First-principles data

Cd2TeCl3 (P21/c) / r2SCAN+D4 / atomic volume 28 Å3/atom
Ga<sub>2</sub>Y<sub>4</sub>O (No. 139), (112) slab / r2SCAN+rVV10 / specific surface energy 1.2 J m-2
Nb<sub>3</sub>ZrC<sub>4</sub> (No. 65), (100) slab / r2SCAN meta-GGA / specific surface energy 1.6 J m-2
Rh7Te10 (P-1) / r2SCAN+rVV10 / magnetization M 0.0 μB per atom
Rb24La7TiSb16O48 (C2/m) / r2SCAN meta-GGA / calculated VBM–CBM gap 0.8 eV
cobalt(II,III) sulfide (Co<sub>3</sub>S<sub>4</sub>) (No. 227), He interstitial defect (He<sub>i</sub>) / r2SCAN meta-GGA / binding energy of a single interstitial He atom -1.12 eV / excess volume of the cell with one added He atom over the pristine cell 5.4 Å3 / change in total magnetic moment of the cell on adding one He atom 0.00 Bohr magnetons
Zn<sub>4</sub>CsP<sub>3</sub> (No. 123) / r2SCAN meta-GGA / atomic volume 21 Å3/atom; vs measured: volume 21.56 Å³/atom (200 K, diffraction)
Pd<sub>3</sub>Ba<sub>2</sub> (No. 64) / r2SCAN meta-GGA / atomic volume 25 Å3/atom
NiLa<sub>2</sub>Sb<sub>2</sub> (No. 194) / r2SCAN meta-GGA / calculated density 6.84 g/cm3 / signed distance to the hull of all other phases (positive above) 53 meV/atom / cohesive energy E<sub>c</sub> 4.69 eV atom⁻¹ / DOS at the Fermi level 0.17 per eV per atom
KLaTiO4 (P4/nmm) / r2SCAN meta-GGA / shear elastic modulus 49 GPa / Young's modulus E 127 GPa
Cd<sub>2</sub>HgO<sub>3</sub> (No. 166) / an optimally tuned hybrid (PBE-based, with a spin-orbit correction) / calculated E<sub>g</sub>^dir − E<sub>g</sub> (optimally tuned hybrid) 0.17 eV
Cu<sub>3</sub>Ni<sub>3</sub>U<sub>6</sub>Sb<sub>8</sub> (No. 5) / r2SCAN meta-GGA / atomic volume 22 Å3/atom